Simulation summary

compound & space group & system & experiment & method & remark & volume [Å³/atom] \\
\hline
CuRuCo5 & I4mm & - & - & GGA-PBEsol & - & 11 \\
CsNaLaRuO6 & F-43m & - & - & SCAN+rVV10 & - & 15 \\
GaNi2Pt & I-4m2 & under an applied pressure of 5 GPa & - & GGA-PBEsol & - & 12 \\
CuO & Cmce & -0.5% uniaxial strain along [100] & unstrained CuO (C2/c): volume = 10.13 Å³/atom (diffraction) & MACE-MPA-0 (machine-learned potential) & doubtful: it relaxed to a cell whose proportions differ from the given one's by over 8% & 11 \\
BiCuS & P1 & - & - & r²SCAN & - & 24 \\
Al5SeS4 & Immm & - & - & PET-OMAD-S (machine-learned potential) & - & 17 \\
AgScBaSe3 & P21/m & +1.6% biaxial strain parallel to (001) & - & GGA-PBEsol & - & 25 \\
HfSi4C4Sn & Cm & - & - & GGA-PBEsol & - & 14 \\
Pd2FeMn3 & P4/mmm & - & - & PET-OMat-S (machine-learned potential) & doubtful: it relaxed to a cell whose proportions differ from the given one's by over 8% & 14 \\
Ga2BeTe4 & I-4 & - & - & HSE & - & 29 \\
HgS & R3m & - & HgS (F-43m): volume = 25.05 Å³/atom (diffraction) & r²SCAN & - & 26 \\
PbTi3O & Pm-3m & - & - & MS-B86bl & doubtful & 16 \\
Co2Nb5 & I4/mmm & - & - & HSE & - & 16 \\
MnSe & R-3m & - & MnSe (P63mc): volume = 24.70 Å³/atom (diffraction) & r2SCAN+rVV10 & - & 20 \\
SnBa5S6 & C2/m & - & - & r²SCAN & - & 32 \\
carbon disulphide (CS2) & Cmce & - & - & rVV10 & - & 25 \\
Cd2BiPO6 & Cmc21 & - & - & r²SCAN & - & 13 \\
NiIr5 & Cmmm & -1% biaxial strain in the (001) plane & - & GGA-PBEsol & - & 13 \\
bcc tin & Im-3m & under an applied pressure of 4.5 GPa & Sn (I41/amd) at ambient pressure: volume = 27.06 Å³/atom (298 K, diffraction) & MACE-MPA-0 (machine-learned potential) & - & 25 \\
C6Al2Cl10N2S4 & P-1 & - & volume = 22.63 Å³/atom (293 K, diffraction) & r2SCAN+D3(BJ) & - & 22 \\
Hf3Ge2 & P4/mbm & -1.2% biaxial strain parallel to (001) & - & PET-OMAD-S (machine-learned potential) & - & 18 \\
Ba2LaRuO6 & R-3 & +3% uniaxial strain along [0001] & unstrained Ba2LaRuO6 (P-1): volume = 15.59 Å³/atom (diffraction) & GGA-PBEsol & - & 16 \\
In3AgAu3Sb2 & C2221 & - & - & SevenNet-0 (machine-learned potential) & - & 25 \\
Ga2Cu2SeTe3 & Amm2 & - & - & r²SCAN & - & 26 \\
BiNa2Cs & Fm-3m & - & - & HSE & - & 34 \\
Mg2SiS4 & P-3m1 & - & - & GGA-PBEsol & - & 20 \\
ZnNaRbO2 & C2/c & - & - & GGA-PBEsol & - & 16 \\
TeSe3O & P1 & +4.5% uniaxial deformation along [010] & - & GGA-PBEsol & - & 25 \\
Al5InNP3As2 & Pm & - & - & GGA-PBEsol & - & 20 \\
C5H4N2O2 & P21/m & - & volume = 10.17 Å³/atom (293 K, diffraction) & r2SCAN+D3(BJ)-ATM & - & 10 \\
Hg3Sc2Sb4 & P-43m & +3.6% uniaxial deformation along [110] & - & GGA-PBEsol & - & 31 \\
Co6HfGe6 & P6/mmm & - & - & PET-OMat-S (machine-learned potential) & - & 13 \\